HfSnS2Se2 (space group Pm, #6) was studied in optB88-vdW, where its volume equals 26 Å³ per atom. ordered HfSe1.5S0.5 (space group P-3m1, #164) was studied in PBE+D3(BJ), where its volume equals 24 Å³ per atom. Within PET-MAD-S 1.6 (machine-learned potential), Pb3Cd2Se5 (lead cadmium selenide) (space group C2/m, #12) is found to have a volume of 27 Å³ per atom. Mg2InSn (space group Cmmm) was studied in PET-OMat-S (machine-learned potential), where its volume equals 24 Å³ per atom. Within r2SCAN+rVV10, Ba2ZrPbO6 (barium zirconium lead oxide) (space group I4/m, #87) is found to have a volume of 15 Å³ per atom. MnFeO2 (space group I41/amd) was studied in PBE, where its volume equals 10 Å³ per atom. Within PBE, AlSb (space group F-43m) is found to have a volume of 30 Å³ per atom. In the lab, AlSb (F-43m) shows a volume of 28.86 Å³/atom (diffraction). Within r2SCAN+rVV10, AlGa2B3N3P3 (space group P-62m, #189) is found to have a volume of 15 Å³ per atom. Within PBEsol, Ag (space group Im-3m) is found to have a volume of 17 Å³ per atom. In experiments on Ag (Fm-3m), the volume is 17.05 Å³/atom (293 K, diffraction). Within PBE, ordered Hf0.5Zr0.5N (space group P4/mmm, #123) is found to have a volume of 12 Å³ per atom. Ge5Si (space group P3m1, #156) was studied in PET-OMat-S (machine-learned potential), where its volume equals 23 Å³ per atom. Within r2SCAN+D3(BJ), ordered Hf0.5Zr0.25Ti0.25S2 (space group P2/m, #10) is found to have a volume of 22 Å³ per atom. Si4Ge3C (space group P-43m, #215) was studied in GFN1-xTB (tight binding), where its volume equals 19 Å³ per atom. Nb2SC MAX phase (space group P63/mmc) was studied in PBEsol, where its volume equals 13 Å³ per atom. Within PBEsol, ordered Ga0.5Al0.5N (space group P4/mmm, #123) is found to have a volume of 9 Å³ per atom. the La-In compound LaIn3 (space group R-3m, #166) was studied in PET-OMAD-S (machine-learned potential), where its volume equals 26 Å³ per atom. TiCl4 (titanium chloride) (space group P2/c, #13) was studied in PET-OMat-S+D3(BJ) (machine-learned potential), where its volume equals 25 Å³ per atom. Measurements on TiCl4 (P21/c) find a volume of 29.62 Å³/atom (150 K, diffraction). Within PBE, ordered ZnSe0.5Te0.5 (space group P3m1, #156) is found to have a volume of 27 Å³ per atom. Within PET-OMat-S (machine-learned potential), NiS (nickel sulfide) (space group P42/mmc, #131) is found to have a volume of 16 Å³ per atom. In experiments on NiS (R3m), the volume is 14.02 Å³/atom (diffraction). Within r2SCAN+D3(BJ), MoSTe (space group P63mc) is found to have a volume of 21 Å³ per atom. the Y-Au-Sn compound YAuSn (space group P63mc, #186) was studied in PBE, where its volume equals 24 Å³ per atom. As measured, it has a volume of 22.87 Å³/atom (diffraction). Within SevenNet-l3i5 (machine-learned potential), ordered ScIn0.5Ga0.5O3 (space group R3, #146) is found to have a volume of 12 Å³ per atom. Within PET-OMat-S+D3(BJ) (machine-learned potential), Bi2Te2Se (space group R-3m, #166) is found to have a volume of 32 Å³ per atom. Within MACE-MPA-0 (machine-learned potential), SnGeSi (space group Cm, #8) is found to have a volume of 26 Å³ per atom. ScAlO3 (scandium aluminum oxide) (space group R-3, #148) was studied in MACE-MPA-0+D3(BJ) (machine-learned potential), where its volume equals 10 Å³ per atom. As measured, ScAlO3 (Pnma) has a volume of 9.30 Å³/atom (293 K, diffraction). Within PBE, InAl3O6 (space group R3) is found to have a volume of 10 Å³ per atom. Within PET-OMat-S (machine-learned potential), NbV3Se8 (space group C2/m) is found to have a volume of 20 Å³ per atom. Within r2SCAN+D4, P2Se3 (space group C2/m) is found to have a volume of 23 Å³ per atom. quartz (SiO2) (space group P3121, #152) was studied in non-SCC DFTB (tight binding), where its volume equals 12 Å³ per atom. When SiO2 (P3121) is measured, the volume is 12.56 Å³/atom (diffraction). Within r2SCAN+D3(BJ), β-HgS is found to have a volume of 26 Å³ per atom. In the lab, it shows a volume of 25.05 Å³/atom (diffraction). 4H-SiC (space group P63mc, #186) was studied in MACE-MPA-0 (machine-learned potential), where its volume equals 11 Å³ per atom. Experiment gives SiC (R3m) a volume of 10.33 Å³/atom (diffraction). L12 MnPt3 (space group Pm-3m, #221) was studied in LDA, where its volume equals 14 Å³ per atom. In the lab, it shows a volume of 14.83 Å³/atom (diffraction).